- Fe3Lu (space group R-3m): r2SCAN meta-GGA modulus of rigidity (G) 59 GPa, tensile modulus 152 GPa
- ThGaSi (space group P6/mmm): r2SCAN meta-GGA modulus of rigidity (G) 58 GPa, tensile modulus 145 GPa
- AuGeY (space group P63mc): r2SCAN meta-GGA modulus of rigidity (G) 48 GPa, tensile modulus 125 GPa
- As8CdPb (space group P-1): r²SCAN+rVV10 modulus of rigidity (G) 16 GPa, tensile modulus 42 GPa
- Heusler Co2FeGe (space group Fm-3m): r2SCAN meta-GGA modulus of rigidity (G) 103 GPa, tensile modulus 265 GPa
- AsFePd5 (space group P4/mmm): r2SCAN meta-GGA modulus of rigidity (G) 67 GPa, tensile modulus 178 GPa
- Bi12Rh3V (space group R-3): r²SCAN+rVV10 modulus of rigidity (G) 30 GPa, tensile modulus 79 GPa
- Mn5Fe2O8 (space group P1): r²SCAN+U modulus of rigidity (G) 64 GPa, tensile modulus 168 GPa
- copper monoxide (CuO) (space group Cccm): r2SCAN meta-GGA modulus of rigidity (G) 32 GPa, tensile modulus 90 GPa [lab value: CuO (C2/c): shear modulus = 47 GPa (polycrystal, measured elastic data extrapolated to full density), Young's modulus = 125 GPa (polycrystal, measured elastic data extrapolated to full density)]
- AsBrMg2 (space group I-42d): r2SCAN meta-GGA modulus of rigidity (G) 10 GPa, tensile modulus 27 GPa
- Na3CrO4 (space group Pmn21): r²SCAN+U modulus of rigidity (G) 16 GPa, tensile modulus 44 GPa
- FeGe3Ni2 (space group Pnma): DFT (PBEsol) modulus of rigidity (G) 66 GPa, tensile modulus 174 GPa
- Co2PdGa3 (space group P-3m1): r2SCAN meta-GGA modulus of rigidity (G) 67 GPa, tensile modulus 177 GPa
- perovskite potassium vanadium trifluoride (space group Pm-3m): r²SCAN+U modulus of rigidity (G) 38 GPa, tensile modulus 97 GPa
- Fe2MoO5 (space group P21/m): r²SCAN+U modulus of rigidity (G) 29 GPa, tensile modulus 79 GPa
- Al2Fe6ScTi2Y (space group Pm): r2SCAN meta-GGA modulus of rigidity (G) 63 GPa, tensile modulus 159 GPa
- Fe2Ti (space group P63/mmc): r2SCAN meta-GGA modulus of rigidity (G) 88 GPa, tensile modulus 220 GPa
- Sr2CrOsO6 (space group C2/m): r²SCAN+U modulus of rigidity (G) 55 GPa, tensile modulus 147 GPa
- Mn2O3S2Y2 (space group I-4m2): r2SCAN meta-GGA modulus of rigidity (G) 38 GPa, tensile modulus 100 GPa
- MgMnO3V (space group P3m1): r2SCAN meta-GGA modulus of rigidity (G) 86 GPa, tensile modulus 222 GPa
- Co2CuGa4 (space group P4/mmm): r2SCAN meta-GGA modulus of rigidity (G) 73 GPa, tensile modulus 188 GPa
- WC-type molybdenum monocarbide: r2SCAN meta-GGA modulus of rigidity (G) 254 GPa, tensile modulus 618 GPa
- MgO6SnY2 (space group P21/c): r2SCAN meta-GGA modulus of rigidity (G) 81 GPa, tensile modulus 209 GPa
- LiMo4N8V2 (space group Cmcm): DFT (PBEsol) modulus of rigidity (G) 179 GPa, tensile modulus 441 GPa
- SrC2-II (space group C2/c): r²SCAN+rVV10 modulus of rigidity (G) 17 GPa, tensile modulus 46 GPa
- CMn2 (space group Pnnm): DFT (PBEsol) modulus of rigidity (G) 109 GPa, tensile modulus 282 GPa
- Mo8O21 (space group Pc): r²SCAN+U modulus of rigidity (G) 36 GPa, tensile modulus 82 GPa
- GeMn3Nb3SiZn (space group P-6): r2SCAN meta-GGA modulus of rigidity (G) 90 GPa, tensile modulus 225 GPa
- gray arsenic (space group R-3m): DFT-LDA modulus of rigidity (G) 42 GPa, tensile modulus 103 GPa [lab value: Young's modulus = 75.8 GPa]
- HfO4W (space group Pmc21): r²SCAN+U modulus of rigidity (G) 44 GPa, tensile modulus 124 GPa
- Cs2Hg2S2Te (space group Amm2): r²SCAN+rVV10 modulus of rigidity (G) 5 GPa, tensile modulus 14 GPa
- AgCdTeI (space group P3m1): r²SCAN+rVV10 modulus of rigidity (G) 9 GPa, tensile modulus 24 GPa